cadmium magnesium antimonide CdMg2Sb2 (P-3m1) / MACE-MPA-0 (machine-learned potential) / volume: 27.9 Å³/atom
rutile titania / LDA / volume: 10.0 Å³/atom [measured: volume 10.41 Å³/atom (diffraction)]
Mg2Pb (Fm-3m) / HSE06 / calculated band gap: 0.23 eV
intermetallic FeCo3 (Pm-3m) / EAM (force field) / volume: 11.3 Å³/atom
intermetallic BaSn3 (Pm-3m) / PBEsol (remark: doubtful) / density of states within about 0.2 eV of the Fermi level: 0.346 states/eV per atom / mean Fermi velocity: 5.146 10⁵ m/s
tin silicide SnSi3 (P-4m2), +1.5% uniaxial strain along [110] / revPBE (remark: without LO-TO splitting) / highest zone-center phonon: 432 cm-1
NiSb2 (Pnnm) / PET-MAD-S 1.6 (machine-learned potential) / volume: 21.2 Å³/atom [measured: volume 19.00 Å³/atom (diffraction)]
platinum palladium nickel silicide PtPd2NiSi4 (Pm), +1.5% biaxial strain in the (001) plane / PBEsol / density of states within about 0.2 eV of the Fermi level: 0.275 states/eV per atom / energy relative to the unstrained cell: 4.791 meV/atom / mean in-plane stress, positive in tension: 3.665 GPa